When SnHgAg2S3Se (No. 8) (+1% uniaxial strain along [010]) is calculated with r2SCAN, the lattice constant a is 8.292 angstrom, the b-axis lattice constant is 8.247 angstrom, the lattice parameter c is 7.264 angstrom, the density is 5.764 g cm⁻³, the average nearest-neighbor distance ⟨dNN⟩ is 2.491 angstrom and the shortest Sn–X distance (X in the first shell) is 2.424 angstrom. We ran r2SCAN on ordered Ga0.25Al0.75N (No. 160) (at 8 GPa) and found that its lattice constant a is 3.076 angstrom, its lattice parameter c is 30.14 angstrom, its density is 4.169 g cm⁻³, its average nearest-neighbor distance ⟨dNN⟩ is 1.872 angstrom, its shortest Al–X distance (X in the first shell) is 1.858 angstrom and its longest Al–neighbour distance in the first coordination sphere is 1.879 angstrom. We ran r2SCAN on RuSrBa2O6 (No. 87) (-1.5% biaxial strain in the (001) plane) (remark: not the ground state) and found that its lattice constant a is 5.887 angstrom, its lattice parameter c is 8.787 angstrom, its density is 6.099 g cm⁻³, its average nearest-neighbor distance ⟨dNN⟩ is 2.124 angstrom, its shortest Ru–X distance (X in the first shell) is 1.891 angstrom and its longest Ru–neighbour distance in the first coordination sphere is 1.966 angstrom. When Ga3In3PAs5 (No. 25) is calculated with r2SCAN, the lattice constant a is 4.122 angstrom, the b-axis lattice constant is 12.39 angstrom, the lattice parameter c is 5.887 angstrom, the density is 5.295 g cm⁻³ and the average nearest-neighbor distance ⟨dNN⟩ is 2.491 angstrom. We ran r2SCAN+rVV10 on orthorhombic germanium(II) sulfide (-0.8% uniaxial strain along [001]) and found that its lattice constant a is 10.58 angstrom, its b-axis lattice constant is 3.617 angstrom, its lattice parameter c is 4.385 angstrom, its density is 4.143 g cm⁻³, its average nearest-neighbor distance ⟨dNN⟩ is 2.426 angstrom and its shortest S–X distance (X in the first shell) is 2.426 angstrom. Measurements on GeS (Pnma) find a = 10.481, b = 3.646, c = 4.299 Å (diffraction, on the paper's own axes). Measurements on unstrained GeS (orthorhombic, Pnma) find a density of 4.24 g/cm³. We ran r2SCAN on LaYO3 (lanthanum yttriate) (No. 10) and found that its lattice constant a is 6.006 angstrom, its b-axis lattice constant is 3.818 angstrom, its lattice parameter c is 6.570 angstrom, its density is 6.081 g cm⁻³, its average nearest-neighbor distance ⟨dNN⟩ is 2.313 angstrom and its lattice angle β of the conventional cell is 90.70 deg. We ran HSE06 on MgSr5S6 (No. 12) and found that its lattice constant a is 7.243 angstrom, its b-axis lattice constant is 12.55 angstrom, its lattice parameter c is 7.233 angstrom, its density is 3.507 g cm⁻³, its average nearest-neighbor distance ⟨dNN⟩ is 2.866 angstrom and its lattice angle β of the conventional cell is 109.5 deg. We ran r2SCAN on Mo2VTiO6 (No. 146) (remark: doubtful) and found that its lattice constant a is 5.022 angstrom, its lattice parameter c is 14.74 angstrom, its density is 5.983 g cm⁻³, its average nearest-neighbor distance ⟨dNN⟩ is 2.018 angstrom, its shortest O–X distance (X in the first shell) is 1.966 angstrom and its longest O–neighbour distance in the first coordination sphere is 2.109 angstrom. We ran PBEsol on AgNiO2 (silver nickel oxide) (No. 12) and found that its lattice constant a is 4.982 angstrom, its b-axis lattice constant is 2.836 angstrom, its density is 7.786 g cm⁻³ and its average nearest-neighbor distance ⟨dNN⟩ is 2.047 angstrom. When CuNa4KO2Se (No. 123) (-1.5% uniaxial strain along [001]) is calculated with r2SCAN, the lattice constant a is 4.637 angstrom, the lattice parameter c is 8.581 angstrom, the density is 2.750 g cm⁻³, the average nearest-neighbor distance ⟨dNN⟩ is 2.265 angstrom, the shortest Cu–X distance (X in the first shell) is 1.772 angstrom and the longest Cu–neighbour distance in the first coordination sphere is 1.772 angstrom. We ran r2SCAN on Zn5MgS3Se3 (No. 156) (+1.2% biaxial strain in the (0001) plane) and found that its lattice constant a is 3.984 angstrom, its lattice parameter c is 19.24 angstrom, its density is 4.296 g cm⁻³, its average nearest-neighbor distance ⟨dNN⟩ is 2.385 angstrom, its shortest Mg–X distance (X in the first shell) is 2.433 angstrom and its longest Mg–neighbour distance in the first coordination sphere is 2.587 angstrom. We ran r2SCAN+rVV10 on h-boron nitride (-1.5% uniaxial strain along [1-100]) and found that its lattice constant a is 2.475 angstrom, its density is 2.359 g cm⁻³, its average nearest-neighbor distance ⟨dNN⟩ is 1.428 angstrom, its shortest B–X distance (X in the first shell) is 1.428 angstrom, its longest B–neighbour distance in the first coordination sphere is 1.439 angstrom and its strain averaged over the two transverse directions is 0.180 %. In the lab, unstrained BN (hexagonal (h-BN), P63/mmc) shows a = 2.504, c = 6.666 Å. In the lab, unstrained BN (hexagonal, P63/mmc) shows a density of 2.29 g/cm³. We ran r2SCAN on PtScLi (No. 11) and found that its lattice constant a is 4.239 angstrom, its b-axis lattice constant is 5.157 angstrom, its lattice parameter c is 5.125 angstrom, its density is 8.044 g cm⁻³, its average nearest-neighbor distance ⟨dNN⟩ is 2.665 angstrom and its mean interatomic distance between lithium and its 12 nearest neighbouring atoms is 2.868 angstrom. When ZnBa2H6 (No. 164) (-1.2% biaxial strain in the (0001) plane) is calculated with r2SCAN, the lattice constant a is 5.456 angstrom, the lattice parameter c is 4.588 angstrom, the density is 4.859 g cm⁻³, the average nearest-neighbor distance ⟨dNN⟩ is 2.037 angstrom, the shortest Ba–X distance (X in the first shell) is 2.727 angstrom and the longest Ba–neighbour distance in the first coordination sphere is 2.872 angstrom. We ran r2SCAN on ordered Ta0.5Nb0.5Pd (No. 123) and found that its lattice constant a is 2.798 angstrom, its lattice parameter c is 4.107 angstrom, its density is 12.57 g cm⁻³, its average nearest-neighbor distance ⟨dNN⟩ is 2.798 angstrom, its mean interatomic distance between niobium and its 12 nearest neighbouring atoms is 2.833 angstrom and its mean interatomic distance between tantalum and its 12 nearest neighbouring atoms is 2.833 angstrom. We ran r2SCAN on ordered Ba2Si0.5Ge0.5S2Se2 (No. 6) (-0.75% uniaxial strain along [010]) and found that its lattice constant a is 6.994 angstrom, its b-axis lattice constant is 6.828 angstrom, its lattice parameter c is 9.060 angstrom, its density is 4.431 g cm⁻³, its average nearest-neighbor distance ⟨dNN⟩ is 2.503 angstrom and its shortest Ba–X distance (X in the first shell) is 3.185 angstrom. When MoCs2OBr5 (No. 107) is calculated with HSE06, the lattice constant a is 7.729 angstrom, the lattice parameter c is 10.90 angstrom, the density is 3.965 g cm⁻³ and the average nearest-neighbor distance ⟨dNN⟩ is 2.667 angstrom. When CsGeSbI6 (P312) is calculated with HSE06, the lattice constant a is 7.758 angstrom, the lattice parameter c is 8.811 angstrom, the density is 3.937 g cm⁻³, the average nearest-neighbor distance ⟨dNN⟩ is 3.114 angstrom, the shortest Sb–X distance (X in the first shell) is 3.027 angstrom and the longest Sb–neighbour distance in the first coordination sphere is 3.027 angstrom. When Al4NP3 (No. 38) is calculated with r2SCAN, the lattice constant a is 3.669 angstrom, the b-axis lattice constant is 7.378 angstrom, the lattice parameter c is 10.37 angstrom, the density is 2.543 g cm⁻³ and the average nearest-neighbor distance ⟨dNN⟩ is 2.144 angstrom. We ran r2SCAN on AuAgNi8 (No. 10) and found that its lattice constant a is 4.508 angstrom, its b-axis lattice constant is 2.597 angstrom, its lattice parameter c is 10.46 angstrom, its density is 10.61 g cm⁻³, its average nearest-neighbor distance ⟨dNN⟩ is 2.461 angstrom and its lattice angle β of the conventional cell is 98.30 deg. When AgKF2 (No. 194) (+1.5% biaxial strain in the (11-20) plane) is calculated with r2SCAN, the lattice constant a is 3.543 angstrom, the lattice parameter c is 12.41 angstrom, the density is 4.636 g cm⁻³, the average nearest-neighbor distance ⟨dNN⟩ is 2.533 angstrom, the shortest F–X distance (X in the first shell) is 2.512 angstrom and the longest F–neighbour distance in the first coordination sphere is 2.969 angstrom. We ran r2SCAN on NaCaAt3 (P63/mmc) (at 3 GPa) and found that its lattice constant a is 8.161 angstrom, its lattice parameter c is 7.047 angstrom, its density is 5.662 g cm⁻³ and its average nearest-neighbor distance ⟨dNN⟩ is 3.291 angstrom. We ran HSE06+D3 on Kr (Pm-3n) (at 1.5 GPa) and found that its lattice constant a is 6.907 angstrom, its density is 3.378 g cm⁻³, its average nearest-neighbor distance ⟨dNN⟩ is 3.556 angstrom, its shortest Kr–X distance (X in the first shell) is 3.454 angstrom, its longest Kr–neighbour distance in the first coordination sphere is 4.230 angstrom and its ΔV/V is -29.39 %. Measurements on Kr (fcc, Fm-3m) at ambient pressure find a density of 3000 kg/m³. When ZnCN2 (zinc carbodiimide) (No. 166) is calculated with r2SCAN, the lattice constant a is 3.238 angstrom, the lattice parameter c is 14.00 angstrom, the density is 4.131 g cm⁻³ and the average nearest-neighbor distance ⟨dNN⟩ is 1.462 angstrom. When AlF3 (aluminum trifluoride) (No. 221) is calculated with r2SCAN, the lattice constant a is 3.596 angstrom, the density is 3.000 g cm⁻³, the average nearest-neighbor distance ⟨dNN⟩ is 1.798 angstrom and the mean interatomic distance between aluminum and its 6 nearest neighbouring atoms is 1.798 angstrom. In the lab, AlF3 (trigonal, R-3c) shows a density of 3.1 g/cm³. We ran PBEsol on CrSc2N3 (No. 12) and found that its lattice constant a is 13.35 angstrom, its b-axis lattice constant is 3.095 angstrom, its lattice parameter c is 6.112 angstrom, its density is 4.971 g cm⁻³, its average nearest-neighbor distance ⟨dNN⟩ is 2.104 angstrom and its lattice angle β of the conventional cell is 103.3 deg. When Ni2RuIrSi2 (No. 99) is calculated with r2SCAN, the lattice constant a is 3.494 angstrom and the mean interatomic distance between iridium and its 13 nearest neighbouring atoms is 2.747 angstrom. We ran HSE06 on ordered Cd0.2Zn0.8S0.4Te0.6 (No. 160) (-1.6% biaxial strain in the (10-10) plane) and found that its lattice constant a is 4.242 angstrom, its lattice parameter c is 50.68 angstrom, its density is 5.258 g cm⁻³, its average nearest-neighbor distance ⟨dNN⟩ is 2.475 angstrom, its shortest S–X distance (X in the first shell) is 2.321 angstrom and its longest S–neighbour distance in the first coordination sphere is 2.559 angstrom. When AlK3P2 (No. 72) is calculated with r2SCAN, the lattice constant a is 7.679 angstrom, the b-axis lattice constant is 14.11 angstrom, the lattice parameter c is 6.406 angstrom, the density is 1.974 g cm⁻³, the average nearest-neighbor distance ⟨dNN⟩ is 2.816 angstrom and the shortest K–X distance (X in the first shell) is 3.183 angstrom. When AgBa4As (No. 10) is calculated with rVV10, the lattice constant a is 8.064 angstrom, the b-axis lattice constant is 4.736 angstrom, the lattice parameter c is 8.369 angstrom, the density is 4.031 g cm⁻³, the average nearest-neighbor distance ⟨dNN⟩ is 3.272 angstrom and the lattice angle β of the conventional cell is 109.3 deg. When WLiRbO4 (No. 82) (-2.4% uniaxial strain along [001]) is calculated with HSE06, the lattice constant a is 5.824 angstrom, the lattice parameter c is 7.833 angstrom, the density is 4.253 g cm⁻³, the average nearest-neighbor distance ⟨dNN⟩ is 1.969 angstrom, the shortest Rb–X distance (X in the first shell) is 2.997 angstrom and the longest Rb–neighbour distance in the first coordination sphere is 3.509 angstrom. We ran PBEsol on SrGeF6 (strontium hexafluorogermanate) (No. 148) (remark: doubtful) and found that its lattice constant a is 5.654 angstrom and its lattice parameter c is 14.57 angstrom.